{"compound": "Mg2SnO4 (magnesium orthostannate)", "space_group": "Pbam, #55", "method": "HSE", "computed direct band gap [eV]": 4.736}
{"compound": "Mg3BN3", "space_group": "P4/mmm", "method": "M06", "computed direct band gap [eV]": 2.644}
{"compound": "CsTlCu2Br3Cl", "space_group": "P1", "method": "DD-RSH-CAM+SOC", "computed direct band gap [eV]": 5.071}
{"compound": "PdCs2F6", "space_group": "P-3m1, #164", "system": "10 GPa", "method": "r²SCANh", "computed direct band gap [eV]": 3.903}
{"compound": "AlTlCu2Te4", "space_group": "I-42m, #121", "method": "HISS+SOC", "computed direct band gap [eV]": 0.449}
{"compound": "PbSb2SnO6", "space_group": "R3", "method": "HSE", "computed direct band gap [eV]": 3.852, "hole effective mass m_h* harmonically averaged over directions [m_e]": 1.382, "Hill shear modulus [GPa]": 14.99, "VRH Young's modulus [GPa]": 40.86, "elastic constant C11 [GPa]": 111.4, "elastic constant C12 [GPa]": 65.25}
{"compound": "ordered In0.5Ga0.5S0.25Se0.75", "space_group": "Pm, #6", "method": "DD-r²SCANH", "computed direct band gap [eV]": 1.852}
{"compound": "SrCaNBr", "space_group": "P63mc", "method": "GW (G0W0 from HSE06)", "computed direct band gap [eV]": 3.928}
{"compound": "ordered CdBeS1.5Se0.5", "space_group": "R3m, #160", "system": "uniaxial strain ε = -0.5% along [1-100]", "method": "sX-LDA", "computed direct band gap [eV]": 2.202}
{"compound": "TaGa2AsO8", "space_group": "Cmmm, #65", "system": "ε_biax = -3.6% in the (010) plane, all other strains zero", "method": "DSH+SOC", "computed direct band gap [eV]": 4.924}
{"compound": "ordered Ba0.5Ca0.5S", "space_group": "R-3m, #166", "system": "using the SrCaS2 cell parameters", "method": "GGA-PBEsol", "computed direct band gap [eV]": 2.101}
{"compound": "ordered AlP0.5As0.5", "space_group": "P-4m2, #115", "system": "1 GPa", "method": "HSE12s", "computed direct band gap [eV]": 2.092}
{"compound": "ordered AlAs0.25P0.75", "space_group": "Amm2, #38", "method": "HSE", "computed direct band gap [eV]": 2.149}
{"compound": "AlB2N3", "space_group": "P3m1, #156", "method": "M06-2X", "computed direct band gap [eV]": 8.781}
{"compound": "SnSi3", "space_group": "Cmcm", "method": "HSE", "computed direct band gap [eV]": 1.019}
{"compound": "AlB3P4", "space_group": "Cm", "system": "+1.6% biaxial strain in the (010) plane, other dimensions held", "method": "M06-SX", "computed direct band gap [eV]": 1.526}
{"compound": "Ba3S2Se", "space_group": "P-3m1, #164", "method": "WC", "computed direct band gap [eV]": 2.001}
{"compound": "NbLaSr2O6", "space_group": "C2/m, #12", "system": "using the Ba2LaNbO6 cell parameters", "method": "HISS", "computed direct band gap [eV]": 5.408}
{"compound": "MgSrAsBr", "space_group": "P4/nmm, #129", "method": "GGA-PBEsol", "computed direct band gap [eV]": 1.709}
{"compound": "ordered Hf0.5Zr0.5S1.5Te0.5", "space_group": "Cm, #8", "method": "HSE06+D3(BJ)", "computed direct band gap [eV]": 0.440, "Hill shear modulus [GPa]": 29.02, "VRH Young's modulus [GPa]": 70.03, "Voigt-Reuss-Hill Poisson ratio ν_VRH": 0.207}
{"compound": "ordered Sn0.5Ge0.5S2", "space_group": "P-42c, #112", "method": "PBEsol0", "computed direct band gap [eV]": 2.887}
{"compound": "Ge2N2O", "space_group": "Imm2, #44", "method": "SCAN0", "computed direct band gap [eV]": 5.516}
{"compound": "MgZnO2", "space_group": "Cmmm", "system": "+1% biaxial strain in the (001) plane", "method": "revPBE0", "computed direct band gap [eV]": 4.568, "measured": "MgZnO2 (alloy, P63mc): band gap 4.5 eV (film)"}
{"compound": "cubic Hf3N4", "space_group": "I-43d", "system": "-3% uniaxial strain along [110]", "method": "TASK", "computed direct band gap [eV]": 1.651, "measured": "unstrained Hf3N4 (I-43d): band gap 1.8 eV (at an unstated temperature, by x-ray absorption and emission)"}